DFT results

- KLiPdCl6 (P312), -2.4% biaxial strain in the (11-20) plane, other dimensions held: r²SCAN min. optical phonon freq. at Γ (imag. as negative) 45.10 1/cm, mean clamped-ion dielectric constant 3.473, static refractive index n(0) averaged over directions 1.863
- Sr₃MgO (Pm3̄m, cubic): GGA-PBEsol (remark: doubtful) DOS within ~0.2 eV of E_F 0.780 states/eV per atom
- Ba₃STe₂ (I4/mmm, tetragonal): PET-MAD-S 1.6 (machine-learned potential) average volume per atom 40 Å3/atom
- PtNiSi (F4̄3m, cubic): LAK DOS within ~0.2 eV of E_F 0.522 states/eV per atom, average Fermi velocity 5.508 10⁵ m/s
- Mg₃Pt₂Au (P4/mmm, tetragonal), (110)-plane biaxial strain: +1.5%, cell clamped out of plane: PET-OMAD-S (machine-learned potential) min. optical phonon freq. at Γ (imag. as negative) 54.25 1/cm
- GeHf₂Te₃ (P3̄m1, trigonal): r²SCAN average volume per atom 26 Å3/atom
- Zr4Si3Ge5 (Cm): r²SCAN average distance from Si to its 8 nearest neighbors 2.761 Å, average distance from Ge to its 8 nearest neighbors 2.774 Å
- Ga₃AlP₂Sb₂ (Cmm2, orthorhombic), uniaxially strained by +3% along [001]: B3LYP calculated min. direct gap 1.028 eV, E_strained − E_unstrained 5.807 meV per atom, axial stress under uniaxial loading (tensile positive) 2.470 GPa
- rhombohedral molybdenum disulfide: optPBE-vdW average volume per atom 19 Å3/atom; vs measured: volume 17.61 Å³/atom (diffraction)
- MgNbCu₄ (F4̄3m, cubic): HSE DOS within ~0.2 eV of E_F 0.548 states/eV per atom
- Ga₂Sb₄N₃As₃ (Pmm2, orthorhombic): optB88-vdW average volume per atom 21 Å3/atom
- LiCa₂AsO (P4/mmm, tetragonal): PBEsol+D3 G_Hill 57.73 GPa, Hill-averaged Young's modulus 135.9 GPa, elastic modulus C11 164.1 GPa, elastic modulus C12 33.02 GPa, elastic modulus C13 29.74 GPa